First-principles data

[r2SCAN+rVV10] BaSnS2 [P2_1/c]: mean atomic volume = 29 Å³ per atom [observed: volume 28.57 Å³/atom (diffraction)]